DFT results

DFT-PBEsol run on W2MgO6 [P-31m, trigonal] finished: energy of formation = -2.19 eV per atom
rVV10 run on ReF6 [R-3], at 2 GPa finished: volume = 12.7 Å³ per atom
DFT-r2SCAN run on Mn3P [I-4], -0.8% uniaxial strain along [001] finished: net moment = 2.34 μB per atom
DFT-PBEsol run on L12 Rh3V, under biaxial strain of +0.8% in the (111) plane finished: volume = 13.4 Å³ per atom [observed: unstrained Rh3V (Pm-3m): volume = 13.55 Å³/atom (diffraction)]
PBEsol+DMFT run on hexagonal nickel nitride, uniaxially strained by -3% along [11-20] finished: theoretical band gap = 0.00 eV
DFT-PBEsol run on Ta3TiSi2C6 [P3m1, trigonal] finished: density of states within about 0.4 eV of the Fermi level = 0.264 states/eV per atom
DFT-r2SCAN run on HgPbSSe [P2/m, monoclinic] finished: energy of formation = -0.34 eV per atom
PET-OMAD-S (machine-learned potential) run on HfSc2N3 [P-3m1, trigonal] finished: energy of formation = -2.12 eV per atom
HSE03 run on AlZnAg2Sc4 [R-3m, rhombohedral] (remark: without LO-TO splitting) finished: top optical phonon = 277 cm⁻¹
DFT-r2SCAN run on BaTaO2 [C2/m] finished: energy of formation = -1.96 eV per atom
DFT-HSE06 run on NiCaCl6 [R-3, rhombohedral] finished: volume = 23.6 Å³ per atom
HSE06+D3 run on carbon disulfide (CS2) [P42/mnm, tetragonal] finished: lattice constant a = 5.442 Å, lattice constant c = 6.280 Å, density = 1.359 g/cm³, mean distance to the nearest neighbour = 1.541 Å, shortest distance from C to its first shell of neighbours = 1.541 Å, longest distance from C to its first shell of neighbours = 1.541 Å [observed: CS2 (Cmce): density = 1.554 g/cm³]
DFT (LDA) run on GaAl3Ge4Se4 [C2/m, monoclinic] finished: energy of formation = -0.44 eV per atom
revTPSS run on GaNiAgSc [P-3m1, trigonal] (remark: doubtful: it includes the strain energy of another functional's geometry) finished: energy relative to the P63mc structure = 7.63 meV/atom
HSE06+D3 run on C3H9ClSn [P21/m] finished: theoretical band gap = 6.05 eV
DFT-HSE06 run on NiCoZr4Ge2Si2 [Cm, monoclinic] finished: energy of formation = -0.88 eV per atom
M11 run on lithium orthovanadate (Li3VO4) [I4/mmm, tetragonal] finished: theoretical smallest direct gap = 6.700 eV [observed: Li3VO4 (Pmn21): optical gap = 3.87 eV (single crystal, UV-visible transmission edge)]
DFT-r2SCAN run on Fe17La2 [R-3m, rhombohedral] finished: density of states within about 0.4 eV of the Fermi level = 0.681 states/eV per atom, spin polarisation near the Fermi level = -56.08 %, largest spin moment on one atom = 2.724 μB
HSE12 run on americium dioxide (AmO2) [Fm-3m, cubic] finished: volume = 12.9 Å³ per atom [observed: volume = 12.95 Å³/atom (diffraction)]
DFT-r2SCAN run on Ag2Mo2O7 [P-1] finished: volume = 13.5 Å³ per atom [observed: volume = 13.36 Å³/atom (diffraction)]
MACE-MPA-0 (machine-learned potential) run on ZnPd2Rh5 [I4/mmm, tetragonal] finished: shear modulus (Hill average) = 85.27 GPa, Young's modulus (Hill average) = 223.9 GPa, elastic constant C11 = 268.1 GPa, elastic constant C12 = 163.4 GPa, elastic constant C13 = 164.0 GPa, elastic constant C33 = 275.9 GPa
DFT-HSE06 run on Zn2Pb3S2Te3 [Imm2, orthorhombic], cell parameters taken from Cd3Zn2S2Te3 finished: theoretical band gap = 0.44 eV
DFT-HSE06 run on ScV2 [P6/mmm] finished: density of states within about 0.2 eV of the Fermi level = 0.548 states/eV per atom, mean Fermi velocity = 4.384 10⁵ m/s
DFT-r2SCAN run on Ag4Ir5 [I4/mmm] finished: density of states within about 0.2 eV of the Fermi level = 0.679 states/eV per atom
DFT-PBEsol run on PoCl2 [P4/mmm, tetragonal], initial symmetry P4/mmm finished: theoretical band gap = 0.00 eV
HSE06+D3(BJ) run on C12H12S4 [P21/c, monoclinic], at 4 GPa finished: theoretical band gap = 1.92 eV
SevenNet-l3i5 (machine-learned potential) run on Fe2PbF6 [P-31m, trigonal] (remark: doubtful: it relaxed to a cell whose proportions differ from the given one's by over 8%) finished: volume = 15.6 Å³ per atom
LAK run on CoIrLu2 [P4/mmm, tetragonal], at 5 GPa finished: net moment = 0.13 μB per atom
DFT-r2SCAN run on RbSc2TlSe4 [P-6m2], on the lattice of RbY2TlSe4 finished: hole mass (harmonic mean over directions) = 0.688 m_e
DFT-HSE06 run on AlLuC [Cmcm, orthorhombic], cell parameters taken from YAlC finished: theoretical band gap = 0.00 eV
optPBE-vdW run on FeTi3 [P63/mmc, hexagonal] finished: theoretical band gap = 0.00 eV
r2SCAN+D3(BJ) run on C13H17F2N5O2Pt [P-1, triclinic] finished: volume = 9.3 Å³ per atom